Simulation summary

At the r2SCAN+rVV10 level, SrCaCuZn (space group R3m) shows a quadrupole coupling size (Ca) of 0.435 MHz, a highest NQR line (Ca) of 0.093 MHz, a field gradient Vzz (Cu) of 3.59 ×10²¹ V/m², a field gradient's asymmetry (Cu) of 0.00, a quadrupole coupling size (Cu) of 19.1 MHz and a highest NQR line (Cu) of 9.54 MHz. At the r2SCAN level, AgAu$_{4}$Zn$_{5}$ (space group P4/mmm) shows a states at Fermi level with spin-orbit coupling of 0.23 per eV per atom. According to r2SCAN, V$_{2}$CoPt (space group P4/mmm) has a nearest neighbours (Co–Pt) of 2.63 Å and a nearest neighbours (V–V) of 2.63 Å. At the r2SCAN+rVV10 level, KSr$_{2}$SbCl$_{8}$ (space group P2/m) shows a nearest neighbours (Sb–Cl) of 2.65 Å, a nearest neighbours (Sr–Cl) of 2.82 Å and a nearest neighbours (K–Cl) of 2.95 Å. At the r2SCAN level, LiTl$_{3}$F$_{6}$ (space group Fm-3m) shows a nearest neighbours (Li–F) of 2.07 Å and a nearest neighbours (Tl–F) of 2.17 Å. At the r2SCAN level, Mg$_{2}$Pd$_{3}$Ag$_{3}$ (space group Pmmm) shows a permittivity at 633 nm (ε1) of -9.4 and a permittivity at 633 nm (ε2) of 16. At the r2SCAN level, SrAu2ZnIn (space group I-4m2) shows an absorption of a small sphere in water (400 to 700 nm) of 28 μm²/μm³ and an absorption of a small sphere in water (700 to 1350 nm) of 4.6 μm²/μm³. At the r2SCAN level, Ca$_{2}$Pt$_{6}$As (space group C2/m) shows an absorption of a small sphere in water (400 to 700 nm) of 18 μm²/μm³ and an absorption of a small sphere in water (700 to 1350 nm) of 4.1 μm²/μm³. At the r2SCAN level, KLiPu$_{2}$S$_{4}$ (space group Cmcm) shows a hole mass (along c) of 0.65 m_e, a hole mass (along a) of 0.85 m_e and a hole mass (along b) of 1.0 m_e. According to r2SCAN, EuP₆N₁₂H₄ (space group Fmm2) has a mean Bader basin volume (Eu) of 19.2 Å³, a mean Bader basin volume (P) of 3.4 Å³, a mean Bader basin volume (N) of 16.1 Å³ and a mean Bader basin volume (H) of 3.1 Å³. At the HSE06 level, C$_{26}$H$_{22}$Br$_{2}$N$_{2}$O$_{4}$ (space group P-1) shows a computed band gap of 4.4 eV. According to r2SCAN+rVV10, orthorhombic molybdenum ditelluride has a bulk modulus of 40 GPa. Experiment gives MoTe2 (P63/mmc) a bulk modulus of 39.41 GPa (powder, synchrotron X-ray diffraction in a diamond anvil cell). According to r2SCAN, LaRhSbO$_{6}$ (space group P312) has a quadrupole coupling size (O) of 6.00 MHz and a highest NQR line (O) of 1.70 MHz. At the r2SCAN+rVV10 level, HTeO$_{3}$ (space group Pna2$_{1}$) shows an electrons per atom (filled shells, H 1s) of 0.3, a band centre from the valence band top (filled shells, H 1s) of -6.69 eV, an electrons per atom (filled shells, Te 5s) of 1.1, a band centre from the valence band top (filled shells, Te 5s) of -8.98 eV, an electrons per atom (filled shells, Te 5p) of 1.6 and a band centre from the valence band top (filled shells, Te 5p) of -5.41 eV. According to r2SCAN+rVV10, (H3O)PF6 (space group P-1) has a computed least direct gap of 8.20 eV. At the r2SCAN level, La$_{5}$Ga$_{2}$Bi (space group I4/mcm) shows a states at the Fermi level of 0.71 per eV per atom. According to r2SCAN+rVV10 shifted to the HSE06 gap, Rb$_{3}$P$_{11}$ (space group Pbcn) has a refractive index at long wavelengths of 2.36, an electronic permittivity of 5.55, a refractive index at 589 nm of 2.53, a birefringence at long wavelengths of 0.150, a birefringence at 589 nm of 0.188 and an onset of direct absorption at 1 per μm of 2.76 eV. According to r2SCAN, In3Ga4Sn4 (space group Amm2) has a colour CIELAB (L*) of 95, a colour CIELAB (a*) of 0.00, a colour CIELAB (b*) of 0.00 and a colour CIELAB (C*) of 0.00. According to r2SCAN, Li4PbCrO6 (space group C2) has an electron density of states mass of 13 m_e, an effective density of conduction states at 300 K of 1.2e+21 per cm³, a distance to the next conduction band of its spin of 1.15 eV, a hole mass of 11 m_e, a hole density of states mass of 13 m_e and an effective density of valence states at 300 K of 1.2e+21 per cm³. At the r2SCAN+rVV10 level, K$_{2}$ZnSnSe$_{4}$ (space group I-42m) shows a field gradient Vzz (K) of 2.17 ×10²¹ V/m², a field gradient's asymmetry (K) of 0.13, a quadrupole coupling size (K) of 3.17 MHz, a highest NQR line (K) of 1.59 MHz, a field gradient Vzz (Zn) of -1.43 ×10²¹ V/m² and a field gradient's asymmetry (Zn) of 0.00. At the r2SCAN level, Cs$_{3}$LaF$_{7}$ (space group Cm) shows an other spins edge below the valence band top of 0.01 eV and an other spins edge above the conduction band bottom of 5.71 eV. At the r2SCAN level, BaMg4Au2 (space group P42/mnm) shows a width of hyperbolic range of 0.00 eV and a mean interband ε2 from 800 to 2500 nm of 45. According to r2SCAN, Ba$_{3}$PdGa$_{3}$ (space group Cmcm) has a plasma frequency of 2.32 eV, a rms Fermi velocity of 3.11 ×10⁵ m/s, a resistivity times mean free path of 31.1 ×10⁻¹⁶ Ω m², a lowest plasma frequency of 1.91 eV, a highest plasma frequency of 2.85 eV and a resistivity times mean free path along best axis of 24.3 ×10⁻¹⁶ Ω m². According to r2SCAN, SrCuInS$_{3}$ (space group Cmcm) has a distance to the next valence band of 0.00 eV.